DFT results

GGA-PBEsol gives Ag2CdGeSeTe3 (space group Cm, #8) (remark: without LO-TO splitting) a highest zone-center phonon of 235 cm⁻¹.

vdW-DF3-opt2 predicts that ordered In0.2Al0.8P (space group R3m, #160) (remark: doubtful: it includes the strain energy of another functional's geometry) has a formation energy of -0.54 eV per atom.

r²SCAN gives Ba4LiAg3P4 (space group Imm2, #44) a hole mass (harmonic mean over directions) of 0.185 m_e, a highest zone-centre vibration of the computed cell of 366.1 cm⁻¹ and an energy of mixing from BaAgP and BaLiP in the P63/mmc structure of -0.233 meV/atom.

r²SCAN gives ordered K0.5Li0.5F (space group R-3m, #166) a calculated smallest direct gap of 5.975 eV.

HSE gives Hf2RhNiCu2Al2 (space group P-4m2, #115) a density of states within about 0.2 eV of the Fermi level of 0.424 states/eV per atom.

GGA-PBEsol predicts that Sr2CaSb2 (space group Cmc21) (remark: doubtful) has a mean electronic relative permittivity of 9.152, a mean lattice thermal conductivity at 300 K of 0.774 W/(m K), a mean lattice thermal conductivity at 300 K with a single isotope of each element of 0.776 W/(m K) and a long-wavelength refractive index (mean over directions) of 3.025.

GGA-PBEsol gives Sr3Ti2SnO9 (space group P-3m1, #164) (-1.2% uniaxial strain along [11-20]) a volume of 12.2 Å³ per atom.

GGA-PBEsol gives AlGeSb (space group P-3m1, #164) an elastic constant C33 of 107.3 GPa, an elastic constant C44 of 25.90 GPa, a Poisson's ratio (Hill average) of 0.276, a Vickers hardness (empirical estimate) of 4.282 GPa, a longitudinal speed of sound in a polycrystal of 4.537 km/s and a transverse speed of sound in a polycrystal of 2.524 km/s.

GLLB-SC gives PbMg4Se5 (space group Imm2, #44) a calculated band gap of 2.94 eV.

PET-OMat-S (machine-learned potential) predicts that MgZrFe4 (space group F-43m, #216) has a longitudinal speed of sound in a polycrystal of 5.461 km/s, a transverse speed of sound in a polycrystal of 3.346 km/s and an elastic Debye temperature of 460.4 K.

GGA-PBEsol predicts that TlHgRhI6 (space group P312, #149) has a hole mass (harmonic mean over directions) of 0.692 m_e, a shear modulus (Hill average) of 5.00 GPa, a Young's modulus (Hill average) of 13.71 GPa, an elastic constant C11 of 32.33 GPa and an elastic constant C12 of 21.58 GPa.

r²SCAN gives Sc2AuGa3 (space group P3m1, #156) a volume of 18.3 Å³ per atom.

DFT-LDA predicts that Sc2MoB6 (space group P6/mmm, #191) has a formation energy of -0.89 eV per atom.

optB88-vdW predicts that Zr3RhPd2Al3 (space group P-62m, #189) has a density of states within about 0.2 eV of the Fermi level of 0.654 states/eV per atom.

GGA-PBEsol predicts that CdO (space group Fm-3m) (+2.4% biaxial strain in the (001) plane, other dimensions held) (remark: without LO-TO splitting) has a highest zone-center phonon of 263 cm⁻¹. In the lab, unstrained CdO (rocksalt, Fm-3m) shows a highest zone-centre phonon of 262 cm⁻¹ (infrared measurements).

HSE gives ScNb2Mn3 (space group P4/mmm) (remark: doubtful: the run may have ended in a false, metastable or unconverged electronic or spin state) a density of states within about 0.2 eV of the Fermi level of 0.448 states/eV per atom, a spin polarisation near the Fermi level of -42.81 % and a largest spin moment on one atom of 4.105 μB.

DD-RSH-CAM gives ordered Mg0.5Hg0.5Te (space group P3m1, #156) a calculated band gap of 1.15 eV.

DD-RSH-CAM gives ordered Zn0.5Cd0.5I2 (space group P2221, #17) (on the lattice of ZnCdAt4) a calculated smallest direct gap of 4.691 eV.

GGA-PBEsol gives ZrRuSn (space group P-62m, #189) a volume of 18.3 Å³ per atom.

DD-r2SCANH gives Bi2Sb2SSeTe4 (space group Cm) (+2% uniaxial strain along [001]) a calculated smallest direct gap of 0.624 eV.

rev-vdW-DF2 gives GaBP2 (space group R3m) (+1.5% uniaxial strain along [1-100]) a volume of 16.1 Å³ per atom.

r²SCAN gives BeAl2SiN4 (space group I-42m, #121) a lowest optical phonon at the zone centre (negative if imaginary) of 386.6 cm⁻¹, a mean lattice thermal conductivity at 300 K of 106.1 W/(m K), a lattice thermal conductivity across the c axis at 300 K of 101.2 W/(m K) and a mean lattice thermal conductivity at 300 K with a single isotope of each element of 107.3 W/(m K).

GGA-PBEsol gives Li2MgGeTe4 (space group I-4, #82) a calculated band gap of 1.09 eV.

GGA-PBEsol gives Al3PAs2 (space group P3m1, #156) (at 6 GPa) (remark: without LO-TO splitting) a highest zone-center phonon of 461 cm⁻¹.